DFT results

Calculations on Ta2NbW5 (Fmm2) with PET-OMAD-S (machine-learned potential) yield a mean atomic volume of 16.3 Å³/atom. Calculations on Co7Sn (Fm-3m) with OFR2 yield a mean atomic volume of 11.5 Å³/atom. Calculations on BaCu2O2 (I41/amd) (+2% uniaxial strain along [001]) with hybrid DFT (HSE06) yield a mean atomic volume of 16.7 Å³/atom. Experimentally, unstrained BaCu2O2 (I41/amd) has a volume of 16.48 Å³/atom (diffraction). With PET-MAD-S 1.6 (machine-learned potential), we obtain for Ba4Pt (Pm-3m) (+1.5% biaxial strain in the (001) plane) a mean atomic volume of 51.7 Å³/atom.